Computed values

1. ordered Mg0.25Zn0.75O [I-42m]: GW (G0W0@PBE) calculated Eg^dir 2.677 eV; vs expt.: Mg0.25Zn0.75O (alloy, P63mc): band gap 3.83 eV (film, optical absorption)